First-principles data

Calculations on Ta6AgAu (Pm-3) with hybrid DFT (HSE06) yield a density of electronic states g(E) within roughly 0.2 eV on either side of the Fermi level of 0.926 states/eV per atom. With DD-r2SCANH, we obtain for TaLaSr$_2$O$_6$ (No. 12) (biaxially strained by -3% in the (001) plane) a computed band gap of 5.82 eV. With DFT (r2SCAN), we obtain for Cu$_4$Si (No. 87) an average volume per atom of 11.6 Å³ per atom. With DFT (r2SCAN), we obtain for orthorhombic perovskite ZnGeO$_3$ an absorption edge at α = 10 μm⁻¹ of 4.336 eV, a power reflection coefficient at 589 nm of 12.52 %, a 589 nm refractive index of 2.095, a 589 nm extinction coefficient of 0.000, a 193 nm refractive index of 2.390 and a 193 nm extinction coefficient of 0.511. Calculations on RbIBr$_2$ (No. 166) (uniaxially strained by +2.4% along [0001]) with MS1 yield a computed minimum direct energy gap of 2.569 eV. Calculations on GaIn$_5$P$_5$As (No. 25) with DFT (r2SCAN) yield a length of lattice vector a of 4.140 Å, a b lattice parameter of 4.140 Å, a c lattice constant of 17.65 Å, a ρ of 4.794 g/cc and a mean nearest-neighbour distance of 2.525 Å. Calculations on C$_6$H$_{10}$O$_3$ (No. 145) (pressurized to 8 GPa) with HSE06+D3(BJ) yield a computed minimum direct energy gap of 6.120 eV. Calculations on BaSn2 (P6/mmm) with DFT-PBEsol yield an average volume per atom of 34.2 Å³ per atom. As measured, BaSn2 (P-3m1) has a volume of 34.65 Å³/atom (293 K, diffraction). Calculations on SnNi$_6$Ca$_2$C (No. 166) (biaxially strained by +2.4% in the (0001) plane) with SevenNet-0 (machine-learned potential) yield an average volume per atom of 16.0 Å³ per atom. Calculations on Ni$_9$PtFe$_2$ (No. 123) with EAM (force field) yield an elastic tensor component C$_{44}$ of 116.5 GPa, a VRH Poisson's ratio of 0.323, a polycrystalline P-wave velocity of 5.111 km/s, a speed of sound (shear waves, polycrystal) of 2.614 km/s and a θ$_D$^el of 390.1 K. With DFT (r2SCAN), we obtain for MoTiCN (No. 160) (pressurized to 3 GPa) a density of electronic states g(E) within roughly 0.2 eV on either side of the Fermi level of 0.363 states/eV per atom and a Fermi-surface average of v$_F$ of 5.577 10⁵ m/s. Calculations on wurtzite CdO (P63mc) (+2% uniaxial strain along [11-20], other dimensions held) with DFT-PBEsol yield a lowest optical phonon frequency at Γ (imaginary shown as negative) of 56.97 1/cm.